First-principles data

CdMnS2 (space group P3m1) | PBE+U (remark: not the ground state) | largest spin moment on one atom: 4.359 μB
AgCrS2 (space group R3m), -1.5% uniaxial strain along [1-100] | GGA-PBEsol | largest spin moment on one atom: 2.821 μB | energy relative to the unstrained cell: 1.200 meV/atom | uniaxial stress, positive in tension: -1.389 GPa; vs measured: AgCrS2 (R3m): ordered moment = 2.66 μB (for Cr, at 1.5 K, by neutron diffraction, on a powder)
Li2Fe2TeO6 (space group C2/m) | PBE+U | largest spin moment on one atom: 3.730 μB
RbVF5 (space group Pmc21) | r²SCAN | largest spin moment on one atom: 0.960 μB
CsTiBr3 (space group P63/mmc) | GGA-PBEsol (remark: doubtful: the k-mesh, or the interpolation on it, may be too coarse) | largest spin moment on one atom: 1.052 μB
BaCr2Mo2O11 (space group R-3m) | r²SCAN | largest spin moment on one atom: 1.570 μB
EuSrHfZrO6 (space group F-43m), at 6 GPa | GGA-PBE | largest spin moment on one atom: 6.656 μB
Fe3AlO6 (space group R3) | r2SCAN+rVV10 | largest spin moment on one atom: 4.033 μB
KLaV2O6 (space group P4/mmm) | HSE03 | largest spin moment on one atom: 0.870 μB
MnTiO3 (manganese(II) titanate) (space group R3c) | GGA-PBEsol | largest spin moment on one atom: 4.151 μB; vs measured: ordered moment = 3.9 μB (for Mn, at 2 K, by neutron diffraction)
Sc2V3BiO9 (space group Cmc21) | r²SCAN | largest spin moment on one atom: 1.770 μB
Mg3Mn2O6 (space group R-3c) | r²SCAN | largest spin moment on one atom: 4.410 μB
Ta2V3Si (space group P63/mmc) | GGA-PBE | largest spin moment on one atom: 0.000 μB
CaNi7Cd2In4 (space group Ibam) | GGA-PBE | largest spin moment on one atom: 0.000 μB
Cr3CoS4Br4, 2D sheet, +1.2% uniaxial strain along a shortest lattice vector | HSE | largest spin moment on one atom: 3.009 μB
Cs4SbFeO5 (space group Cm) | r²SCAN | largest spin moment on one atom: 3.860 μB
tetragonal BFO | LAK (remark: not the ground state) | largest spin moment on one atom: 4.097 μB; vs measured: BiFeO3 (R3c): ordered moment = 3.75 μB (for Fe)
MgMn3S4 (space group P-4m2) | r²SCAN | largest spin moment on one atom: 4.081 μB
GdNi4C (space group P6/mmm) | PBE+U | largest spin moment on one atom: 6.920 μB
NiO8ICl (space group R3) | LDA | largest spin moment on one atom: 1.544 μB
FeIr2Sn7 (space group Fmm2) | GGA-PBE | largest spin moment on one atom: 0.000 μB
Sc3NiB4 (space group Immm) | GGA-PBE | largest spin moment on one atom: 0.000 μB
Rb2Mn2Ge2O7 (space group P-31m) | PBE+U | largest spin moment on one atom: 4.630 μB
CuCoCrF6 (space group P42nm) | r²SCAN | largest spin moment on one atom: 3.080 μB